We ran GFN1-xTB (tight binding) on α-trisilicon tetranitride (+1.6% uniaxial strain along [0001]) and found that its mean atomic volume is 11.5 Å³/atom. In the lab, unstrained Si3N4 (P31c) shows a volume of 10.49 Å³/atom (diffraction). We ran PBE on SiIn in I-4m2, no. 119 and found that its mean atomic volume is 21.6 Å³/atom. We ran WC on α-dilithium oxide (+1.2% biaxial strain in the (110) plane) and found that its mean atomic volume is 8.5 Å³/atom. As measured, unstrained Li2O (Fm-3m) has a volume of 8.19 Å³/atom (diffraction). When WMoS2Se2 in P3m1 is calculated with PBE+D3(BJ), the mean atomic volume is 18.5 Å³/atom. When Lu2TaNbO8 in Immm (-1.2% uniaxial strain along [001]) is calculated with PET-OMAD-S (machine-learned potential), the mean atomic volume is 12.8 Å³/atom. We ran PET-MAD-S 1.6 (machine-learned potential) on hafnium zirconium tantalum nitride (HfZr2Ta3N6) in Pmm2, no. 25 (+0.5% biaxial strain in the (010) plane) and found that its mean atomic volume is 11.4 Å³/atom. When potassium copper manganese sulfide (KCu3MnS4) in P-43m, no. 215 (+1.5% biaxial strain in the (001) plane) is calculated with PBEsol, the mean atomic volume is 20.5 Å³/atom. When ferroelectric lithium metaniobate in R3c, no. 161 (+1% uniaxial strain along [1-100]) is calculated with PET-MAD-S 1.6 (machine-learned potential), the mean atomic volume is 10.6 Å³/atom. When unstrained LiNbO3 (R3c) is measured, the volume is 10.55 Å³/atom (diffraction). We ran PBE+D3(BJ) on lead zinc iodide (PbZn2I6) in R3m, no. 160 and found that its mean atomic volume is 34.3 Å³/atom. When Pt5NiGe3Si in Amm2, no. 38 is calculated with MACE-MPA-0 (machine-learned potential), the mean atomic volume is 15.7 Å³/atom. We ran PBEsol on Ga3Al3P5As in P3m1, no. 156 (+0.5% biaxial strain in the (0001) plane) and found that its mean atomic volume is 20.8 Å³/atom. When Si7Ge3Sn4 in R3m is calculated with MACE-MPA-0 (machine-learned potential), the mean atomic volume is 24.9 Å³/atom.